Computed values

Q: What does revPBE+D3(BJ) give for thortveitite-type In₂Ge₂O₇ (space group C2/m) (10 GPa)?
A: The average volume per atom is 12.3 Å3/atom.
Experiment gives In2Ge2O7 (C2/m) at ambient pressure a volume of 12.73 Å³/atom (300 K, diffraction).

Q: What does DFT-PBE give for Pt2GeSi (space group Pmn21) (-1.5% biaxial strain in the (010) plane)?
A: The unit-cell parameter a is 3.600 Å, the cell length b is 5.907 Å, the lattice parameter c is 5.991 Å, the crystal density is 12.80 g/cm3, the ⟨dNN⟩ is 2.488 Å and the d_min(Ge–first shell) is 2.537 Å.

Task: estimate the AM05 result for Cu₇Zn (space group P2/m).
Answer: formation energy per atom -0.04 eV per atom

Q: What does DFT-PBEsol give for double perovskite Cs₂AgInBr₆?
A: The formation energy per atom is -1.29 eV per atom.

Task: estimate the PBE+D3(BJ) result for MgSnO₂ (space group P4mm).
Answer: hole effective mass (harmonic mean over directions) 1.110 mₑ

Task: estimate the vdW-DF-cx result for LiSbTe2 (space group P-3m1) (-2% uniaxial strain along [0001]) (remark: without LO-TO splitting).
Answer: top zone-centre optical mode 290 cm-1

Q: What does DFT-r2SCAN give for Sc₂GaN₃ (space group P3m1) (keeping the In₂GaN₃ lattice)?
A: The bulk modulus B is 124 GPa.

Task: estimate the DFT-PBEsol result for NbAs (space group I41md).
Answer: bulk modulus B 177 GPa
When it is measured, the bulk modulus is 179.6 GPa (tetragonal, powder, 300 K, high-pressure XRD).